DFT results

| Crystal | Space group | System | Method | Result | experiment |
|---|---|---|---|---|---|
| FeAsTe | P21/c | - | HSE | calculated smallest direct band-gap energy Eg,dir 1.62 eV; bandgap calculated with spin–orbit coupling (SOC) 1.53 eV | - |
| TbPdSn | Pnma | - | r²SCAN | shear modulus of elasticity 41 GPa; Young's modulus of elasticity 108 GPa | - |
| Ca3GaAs3 | Pnma | - | r²SCAN | net magnetization 0.00 μ_B/atom | - |
| LiMgAs | F-43m | (110) face, sites: 1 | RPA, on RPBE's structures | CO adsorption energy E_ads calculated within the random-phase approximation (RPA) -0.20 eV | - |
| WGeAs | C2/m | (10-1) surface | LDA | specific surface energy 1.63 J m⁻² | - |
| PrRh2Ge2 | I4/mmm | (104) face | r²SCAN | specific surface energy 1.33 J m⁻² | - |
| Zn4Fe4Rh3SiO16 | P-1 | - | HSE | net magnetization 0.00 μ_B/atom | - |
| 1T-chromium disulfide | - | - | r2SCAN+rVV10 | max. atomic moment 2.43 μB; magnetization 0.48 T; magnitude of the spin polarisation P at the Fermi energy 70 %; min(E_non-FM) − EFM 45 meV per magnetic atom | - |
| KCuO2 | Cmcm | - | HSE | calculated smallest direct band-gap energy Eg,dir 3.35 eV | - |
| 3R-CaSi2 | R-3m | - | r²SCAN | volume per atom 22.4 Å³ per atom | CaSi2 (P-3m1): volume 22.25 Å³/atom (diffraction) |
| Fe2Co2Ge | R-3m | - | r²SCAN | volume per atom 11.6 Å³ per atom | - |
| MgSb2 | Immm | (001) face | r2SCAN+rVV10 | specific surface energy 0.48 J m⁻² | - |